DFT results

YTiCoSn intermetallic (F-43m) by DFT (r2SCAN) -> density 6.70 g/cc, formation energy with respect to competing phases 739 meV/atom, cohesive energy (E_coh) 4.09 eV atom⁻¹, N(EF) 0.64 per eV per atom
half-Heusler MnPtSb by DFT (r2SCAN) -> magnetic moment per atom 1.4 μB per atom; vs measured: saturation moment per atom 1.38 μB (C1b)
HgTh3O2F2 (P3m1) by the learned potential PET-MAD, at its own relaxed structure and not DFT's -> V0 (MLIP-relaxed structure) 20.99 Å^3/atom, MLFF-predicted E_form after MLFF relaxation -2.781 eV atom⁻¹, formation energy with respect to competing phases, with relaxations and energies from the same ML interatomic potential 280 meV/atom
Zr5TiO2 (zirconium titanium oxide) (Pmm2) by DFT (PBEsol) -> magnetic moment per atom 0.0 μB per atom
Sc2Pt2Al intermetallic (Immm), no spin by DFT (r2SCAN) -> formation energy from the elements -1.2 eV atom⁻¹
YbIrAs (ytterbium iridium arsenide) (P-62m), no spin by DFT (r2SCAN) -> computed VBM–CBM gap 0.0 eV
ThOsO4F4 (F-43m) by r2SCAN+rVV10 -> formation energy from the elements -2.4 eV atom⁻¹
K2NaFeO3 (potassium sodium iron oxide) (Cmme) by DFT (r2SCAN) -> density 3.02 g/cc, formation energy with respect to competing phases -10 meV/atom, cohesive energy (E_coh) 3.95 eV atom⁻¹
Cs3RbMo2O8 (P-3m1) by hybrid DFT (HSE06) -> V/N 23 Å^3/atom
CeRe3C2 (cerium rhenium carbide) (P6/mmm) by DFT (r2SCAN) -> density 15.16 g/cc, formation energy with respect to competing phases 344 meV/atom, cohesive energy (E_coh) 6.86 eV atom⁻¹, N(EF) 0.76 per eV per atom
RbTlS (rubidium thallium sulfide) (P6_3/mmc) by hybrid DFT (HSE06) -> computed direct gap Eg^dir 2.51 eV
FeMoCl6 (iron molybdenum chloride) (P2) by r2SCAN+U+rVV10 -> density 3.40 g/cc
CaCrN2 (calcium chromium nitride) (R-3m) by r2SCAN+rVV10 (remark: the magnetic order is undecided) -> maximum on-site magnetic moment 2.04 Bohr magnetons, saturation magnetisation μ_0M_s 0.54 T, magnitude of the spin polarisation P at the Fermi energy 100 %, ferromagnetic stabilization energy relative to the lowest competing magnetic order 2 meV per magnetic atom
LaNi2Sn2 intermetallic (P2_1/m) by DFT (PBE) -> formation energy from the elements -0.6 eV atom⁻¹
CaLaV2O6 (calcium lanthanum vanadium oxide) (R32), bands: pbesol, kelvin: 600 by PBEsol+DMFT on the frontier bands at 600 K, paramagnetic -> computed electronic gap of the paramagnetic phase from dynamical mean-field theory applied to the frontier bands 0.0 eV, mass enhancement from frontier-band DMFT 2.5, frontier-band DFT+DMFT Sommerfeld constant per formula unit 28.6 mJ/(mol K²), long-lived local moment along one axis from paramagnetic DMFT on the frontier bands 0.9 Bohr magnetons, instantaneous local magnetic moment along one axis from DMFT on the frontier bands 1.41 Bohr magnetons
Ni4MnO5 (nickel manganese oxide) (R-3m) by hybrid DFT (HSE06) -> maximum on-site magnetic moment 4.19 Bohr magnetons, saturation magnetisation μ_0M_s 0.00 T, ferromagnetic stabilization energy relative to the lowest competing magnetic order -102 meV per magnetic atom
LiMnO2 (I41/amd) by r2SCAN+U+rVV10 -> maximum on-site magnetic moment 3.41 Bohr magnetons, saturation magnetisation μ_0M_s 0.00 T, magnitude of the spin polarisation P at the Fermi energy 0.0 %, ferromagnetic stabilization energy relative to the lowest competing magnetic order -24.9 meV per magnetic atom; vs measured: LiMnO2 (Pmmn): ordered moment 3.69 μB (for Mn, at 11 K, by neutron diffraction, on a powder)
RbLi2SrH5 (rubidium lithium strontium hydride) (P4/mmm) by DFT (PBE) -> density 2.53 g/cc, formation energy with respect to competing phases 49 meV/atom, cohesive energy (E_coh) 2.25 eV atom⁻¹
KZn4P3 (potassium zinc phosphide) (R-3m) by LAK -> density 3.97 g/cc, formation energy with respect to competing phases -11 meV/atom
SOF4 (C2/c) by r2SCAN+rVV10 -> formation energy from the elements -1.6 eV atom⁻¹
PbThO3 (lead thorium oxide) (P2_1/m) by DFT (r2SCAN) -> formation energy from the elements -2.9 eV atom⁻¹
Li2WSe4 (lithium tungsten selenide) (I-42m) by DFT (r2SCAN) -> V/N 28 Å^3/atom
SrBr2 (Pnnm) by DFT (r2SCAN) -> formation energy from the elements -2.4 eV atom⁻¹; vs measured: SrBr2 (P4/n): formation enthalpy -171 kcal/mol (298 K)
Hg2NiWO6 (mercury nickel tungsten oxide) (Imm2) by DFT (r2SCAN) -> maximum on-site magnetic moment 0.81 Bohr magnetons, saturation magnetisation μ_0M_s 0.00 T, ferromagnetic stabilization energy relative to the lowest competing magnetic order -32 meV per magnetic atom